ZnGeSe₂, isolated sheet, on the lattice of CdGeSe2
functional: GGA-PBEsol
calculated Eg^dir: 1.120 eV

TiRuSi (space group Pnma), +1.5% shear strain between [001] and [010]
functional: GGA-PBE
⟨dNN⟩: 2.491 Å
shortest Ti nearest-neighbour distance: 2.699 Å
maximum first-shell bond length around titanium: 3.499 Å

ZrPb4Ge5 (space group I-4)
functional: GGA-PBEsol
remark: doubtful: the gap is so narrow that the bands may be inverted
CBM effective mass: 0.61 m_e

antifluorite K₂Se, +3% biaxial strain in the (001) plane
functional: SevenNet-0 (machine-learned potential)
volume: 40.3 Å3/atom
experiment: unstrained K2Se (Fm-3m): volume = 37.69 Å³/atom (diffraction)

CoPtPdZn (space group Pmm2)
functional: optB88-vdW
magnetization M: 0.57 Bohr magnetons per atom

Sr₂IrO₂S₂ (space group Imm2)
functional: r²SCAN
remark: doubtful: it includes the strain energy of another functional's geometry
enthalpy of formation: -1.65 eV/atom

HfZrH₄ (space group Imma)
functional: r²SCAN
remark: doubtful: the cells may differ in a second way, such as a distortion that only some of them made, so their differences needn't come from the stated change
volume: 8.9 Å3/atom

WMo3O12, sheet
functional: HSE
calculated electronic band gap: 1.17 eV

Fe₃S₄ (space group Fd3̄m)
functional: GGA-PBE
average DOS within approximately ±0.4 eV of the Fermi level: 0.901 states/eV per atom
spin polarisation near the Fermi level: -32.22 %
maximum local spin moment: 1.733 Bohr magnetons

Ta₃SnS₆ (space group P6₃/mcm)
functional: r2SCAN+rVV10
average DOS within approximately ±0.4 eV of the Fermi level: 0.237 states/eV per atom

Ru₄Ge₃Si (space group R3), +1% biaxial strain in the (11-20) plane
functional: HSE
remark: doubtful: the step to a band edge, which was taken from another method's bands, may not hold here
calculated electronic band gap: 0.55 eV

ZrTiO4 (space group I-4m2)
functional: GW (G0W0 from PBE)
calculated electronic band gap: 3.84 eV
experiment: ZrTiO4 (alloy, Pbcn): band gap = 3.65 eV (diffuse reflectance at room temperature)

WMo₃O₈ (space group Cmmm)
functional: GGA-PBEsol
volume: 10.9 Å3/atom

Ba₂ZrTiO₆ (space group P4/mmm), -3% uniaxial strain along [110]
functional: GGA-PBEsol
cell length a: 5.686 Å
length of lattice vector c: 4.131 Å
ρ: 6.343 g/cm3
⟨dNN⟩: 2.154 Å
shortest Ti nearest-neighbour distance: 1.902 Å
maximum first-shell bond length around titanium: 2.066 Å

Fe₇Co₄Pt₃ (space group P4/mmm)
functional: GGA-PBE
ρ: 11.39 g/cm3
⟨dNN⟩: 2.536 Å
cell length a: 2.783 Å
length of lattice vector c: 22.80 Å
avg. NN distance at the Pt site (14 neighbors): 2.846 Å

TiSTe (space group P6₃mc), on the lattice of MoSTe
functional: HSEsol
calculated electronic band gap: 0.00 eV

CoPd₃GeSi₃ (space group Pm)
functional: GGA-PBE
average DOS within approximately ±0.2 eV of the Fermi level: 0.300 states/eV per atom

Hf₃Mo₃CN₅ (space group P3m1), on the lattice of Ti3Mo3CN5
functional: GGA-PBE
calculated electronic band gap: 0.00 eV

AuTlAsCl (space group P3m1), at 1 GPa
functional: rev-vdW-DF2
ΔV/V0: -4.216 %

PbTeO₃ (space group P2₁/m), +1% uniaxial strain along [010]
functional: r2SCAN+rVV10
volume: 17.1 Å3/atom
experiment: unstrained PbTeO3 (C2/c): volume = 17.79 Å³/atom (diffraction)

MnFe (space group Pm3̄m)
functional: MS2
average DOS within approximately ±0.2 eV of the Fermi level: 0.857 states/eV per atom
Fermi velocity averaged over the Fermi surface: 3.728 10⁵ m/s
spin polarisation near the Fermi level: 50.30 %
maximum local spin moment: 1.894 Bohr magnetons

InGaO₃ (space group I4/mcm), at 5 GPa
functional: PET-OMat-S (machine-learned potential)
volume: 10.9 Å3/atom
experiment: InGaO3 (P63/mmc) at ambient pressure: volume = 11.42 Å³/atom (diffraction)

Ag₂GaAlO₄ (space group P3̄m1)
functional: GGA-PBEsol
volume: 11.5 Å3/atom

MoSeTe (space group P6̄m2), +3.6% biaxial strain in the (0001) plane
functional: rev-vdW-DF2
out-of-plane strain ε⊥ for the (0001) orientation: -1.743 %